Computed values

When MoSi2-type AlAu2 is calculated with GGA-PBEsol, the volume is 16.1 Å³ per atom.
We ran HSE06 hybrid DFT on sarcopside-type Ni3P2O8 [P21/c] (at 3 GPa) and found that its calculated VBM–CBM gap is 4.95 eV. As measured, Ni3P2O8 (P21/c) at ambient pressure has a band gap of 4.74 eV (powder, diffuse reflectance).
When TaSiC2 [P3m1] (+1% biaxial strain in the (0001) plane) is calculated with GGA-PBE, the relative change in the (0001) interplanar spacing is -0.559 %.
When MgCdO2 [P3m1] (on the lattice of MgZnO2) is calculated with MACE-MPA-0 (machine-learned potential), the elastic stiffness c44 is 12.05 GPa, the Poisson's ratio (Voigt–Reuss–Hill average) is 0.469, the isotropic aggregate V_P is 6.208 km s⁻¹, the polycrystalline transverse sound velocity is 1.512 km s⁻¹ and the Θ_D (elastic) is 223.0 K.
When WC-type VN [P-6m2] is calculated with GGA-PBEsol, the volume is 8.3 Å³ per atom. Measurements on VN (Fm-3m) find a volume of 8.82 Å³/atom (293 K, diffraction).
When SnTiS4 [P-3m1] is calculated with PBE+D3(BJ) (remark: doubtful: the gap is so narrow that the bands may be inverted), the electron effective mass m* is 0.66 m_0.
We ran GGA-PBEsol on Hf2WTiO8 [Pm] and found that its a is 4.771 Å, its unit-cell parameter b is 3.072 Å, its cell length c is 9.516 Å, its mass density is 8.534 g cm⁻³, its mean nearest-neighbor separation is 1.994 Å and its lattice angle β of the conventional cell is 90.51 °.
When ScCa2TaO6 [Pmm2] is calculated with GGA-PBE, the electron effective mass m* is 0.92 m_0.
We ran r²SCAN+rVV10 on RuRhCo2 [Cmmm] (+1.6% biaxial strain in the (001) plane, other dimensions held) and found that its calculated VBM–CBM gap is 0.00 eV.
When BaCaLuAsO6 [P42/mmc] (+2% biaxial strain in the (001) plane) is calculated with GGA-PBE, the electron effective mass m* is 0.37 m_0.
We ran r2SCAN meta-GGA on Sn5Si7 [Cm] (+1% biaxial strain in the (001) plane) and found that its longest Si–X distance (X = first-shell neighbor) is 2.642 Å and its relative change in the (001) interplanar spacing is -0.473 %.
We ran r2SCAN meta-GGA on TiPdNi2Si4 [Pm] (-3% biaxial strain in the (001) plane) and found that its calculated VBM–CBM gap is 0.00 eV.